Calculated properties

With r2SCAN+D3(BJ)-ATM, we obtain for the (11-20) surface of MgBiO3 [R-3] (5.6 Å film) a surface energy of 0.69 J/m2.
Calculations on a substitutional W impurity at the Pu site in sodium plutonium oxide Na3PuO4 [Fmmm] (1 out of 4) with r2SCAN (remark: doubtful: it includes the strain energy of another functional's geometry) yield a substitution energy of 1.96 eV.
With MACE-MPA-0 (machine-learned potential), we obtain for VMnGa [I4mm] (remark: without LO-TO splitting) a highest zone-center phonon of 273 cm-1.
Calculations on orthorhombic CuGeO3 with r2SCAN0 (remark: not the ground state) yield a calculated widest gap near the Fermi level of 4.546 eV, a calculated gap between filled and empty levels of 4.546 eV and a largest spin moment on one atom of 0.808 μB. When it is measured, the optical gap is 3.5 eV (roughly, at an unstated temperature, from the absorption edge).